Simulation summary

Zr3Ti3C2N4 (Cm, no. 8) | r²SCAN | computed E_gap: 0.00 eV
ScZnInO4 (R3m, no. 160), sheared by +3% between the [0001] and [1-100] axes | LDA | reciprocal of the direction-averaged inverse hole effective mass: 1.861 m0 | energy difference ΔE with respect to the unstrained lattice: 1.836 meV atom⁻¹ | tangential stress: 1.594 GPa
AgCu2Sn (Pmn21, no. 31), -0.5% equibiaxial strain in (001) | PET-OMAD-S (machine-learned potential) | energy difference ΔE with respect to the unstrained lattice: 0.332 meV atom⁻¹ | average in-plane stress (tensile positive): -0.696 GPa
ordered Sn0.1Si0.4Ge0.5 (I-4, no. 82), -1% strain applied along the [001] axis | GLLB-SC | average electron effective mass: 0.27 m0
TiSn3O8 (Immm) | GLLB-SC | reciprocal of the direction-averaged inverse hole effective mass: 2.046 m0
Ba2CaMoO6 (I4/m, no. 87) | LDA | average volume per atom: 14.1 Å3/atom [measured: Ba2CaMoO6 (Fm-3m): volume = 14.71 Å³/atom (diffraction)]
ReWMo2O12 (Imm2, no. 44) | PBEsol | DOS within ~0.4 eV of EF: 0.133 states/eV per atom
hexagonal silver oxide, +2% [11-20] uniaxial strain, lateral dimensions fixed | PBE | ⟨dNN⟩: 2.337 Å | shortest bond length from Ag to its first coordination sphere: 2.337 Å | maximum distance from Ag to its first-shell neighbors: 2.362 Å
GeC (germanium carbide) (P3m1, no. 156), -3% equibiaxial strain in (0001) | PBEsol+D3(BJ) | average electron effective mass: 0.69 m0
Li2Cr3NbO8 (R-3m, no. 166) | MACE-MPA-0 (machine-learned potential) (remark: not the ground state) | B0: 104 GPa
Al3BN4 (Cm, no. 8) | PBE | cell parameter a: 10.91 Å | lattice constant b: 3.010 Å | c lattice constant: 5.203 Å | density: 3.242 g cm⁻³ | ⟨dNN⟩: 1.740 Å | angle β between the conventional lattice vectors a and c: 117.6 deg
Mo2SeTe3, sheet, +0.5% uniaxial strain in its plane, at right angles to a shortest lattice vector | PBEsol (remark: doubtful) | CBM depth below vacuum: 3.67 eV
CsRbBa2Cl6 (P4/mmm, no. 123) | PBEsol (remark: doubtful) | reciprocal of the direction-averaged inverse hole effective mass: 2.792 m0
BAlN2 (P-4m2) | PBEsol | Voigt–Reuss–Hill shear modulus: 178.4 GPa | E_Hill: 438.2 GPa | C11: 565.1 GPa | C12: 42.66 GPa | C13: 173.2 GPa
SnMoSe4, two-dimensional crystal, uniaxially strained in-plane by +2.4%, normal to a shortest lattice vector | PBE | DOS within ~0.2 eV of EF: 0.338 states/eV per atom | 2D uniaxial stress σ (positive in tension): 1.186 N/m
cubic perovskite cesium germanium iodide | PBE | computed E_gap: 0.56 eV [measured: CsGeI3 (perovskite): band gap = 1.63 eV]
bulk Janus 3R-MoSSe | HSE06@PBE | computed minimum direct energy gap: 2.216 eV
Dy3Mn2B3C3 (P63/m) | PBE | formation energy: -0.40 eV per atom
RuNbN2 (P4/mmm, no. 123), P = 6 GPa | AM05 | DOS within ~0.2 eV of EF: 0.541 states/eV per atom | average band velocity magnitude at EF: 4.020 10⁵ m/s
ZrSi5N8 (R-3m, no. 166) | PBE | formation energy: -0.75 eV per atom
Ba2ZrRuO6 (Fm-3m, no. 225), -2% equibiaxial strain in (001) | PBE (remark: doubtful) | energy difference ΔE with respect to the unstrained lattice: 13.17 meV atom⁻¹
ordered Sn0.25Ge0.75Se (Pm, no. 6), -1.5% strain applied along the [010] axis | GW (G0W0 from PBE) | computed E_gap: 0.81 eV
ordered Hf0.25Ti0.75N (Cmmm, no. 65) | PBEsol | average volume per atom: 9.9 Å3/atom
TiCo2Al (P4/mmm, no. 123), -4.5% strain applied along the [001] axis | PBEsol | ⟨ε⊥⟩: 1.452 %
Y2Bi2SbCl (P3m1) | PBE+D3(BJ) | formation energy: -0.59 eV per atom
InB2AlN4 (P3m1, no. 156) | PET-OMAD-S (machine-learned potential) | formation energy: -0.48 eV per atom
YGa2N3 (Immm, no. 71) | PBEsol (remark: doubtful) | reciprocal of the direction-averaged inverse hole effective mass: 0.292 m0
In2GaAl2Sb5 (Cm) | r²SCAN | shortest bond length from Al to its first coordination sphere: 2.667 Å | maximum distance from Al to its first-shell neighbors: 2.702 Å
AlB3N4 (Imm2), at 6 GPa | r²SCAN (remark: doubtful) | reciprocal of the direction-averaged inverse hole effective mass: 1.106 m0
MgZn5O6 (P3m1, no. 156), -1% equibiaxial strain in (0001) | PET-OMAD-S (machine-learned potential) | average volume per atom: 11.7 Å3/atom
InB2Sb3 (P3m1, no. 156), P = 1.5 GPa | LDA (remark: doubtful) | DOS within ~0.2 eV of EF: 0.355 states/eV per atom
HfZr2S6 (P-3m1, no. 164), -3.6% biaxial strain in (10-10), no Poisson relaxation | PET-MAD-S 1.6 (machine-learned potential) | energy difference ΔE with respect to the unstrained lattice: 36.43 meV atom⁻¹ | average in-plane stress (tensile positive): -9.178 GPa